Simulation summary

formula & symmetry & system & method & calculated band gap [eV] & experimental value \\
\hline
perovskite LaO3Rh & - & - & revPBE & 0.5 & band gap 1.35 eV \\
AsBrHg3S4 & P63mc, #186 & - & r2SCAN0 & 3.3 & optical gap 2.43 eV (taken as an indirect gap, at room temperature, from a Tauc plot of absorption, on a single crystal) \\
Rb4Ge(P2Se6)2 & Pca21 & on the r2SCAN+rVV10 structure & mBJ & 2.0 & Rb4Ge(P2Se6)2 (orthorhombic): band gap 2.0 eV \\
rock salt CZr & Fm-3m, #225 & r2SCAN-optimized structure & HISS & 0.0 & - \\